First-principles data

crystal & space group & case & functional & remark & result & lab value \\
\hline
InS & I4/mcm & at 2 GPa & SCAN & - & theoretical E$_{g}$ (direct) 0.266 eV & InS (Pnnm) at ambient pressure: smallest direct gap = 2.44 eV (single crystal, 300 K, optical measurements) \\
sudburyite (PdSb) & P6$_{3}$/mmc, #194 & at 4 GPa & GGA-PBEsol & - & (V − V$_{0}$)/V$_{0}$ -2.985 % & - \\
Ti$_{2}$SSe$_{3}$ & P3m1, #156 & - & rev-vdW-DF2 & doubtful & electronic density of states near the Fermi level (within about 0.2 eV) 0.281 states/eV per atom & - \\
CuBiH$_{4}$ & Cmmm, #65 & - & PBE+D3(BJ) & - & a 6.258 Å; cell parameter along the b axis 6.903 Å; cell length c 3.046 Å; mass per unit volume 6.979 g/cm3; mean nearest-neighbour distance 1.771 Å; minimum first-shell coordination distance d$_{min}$ of H 1.617 Å & - \\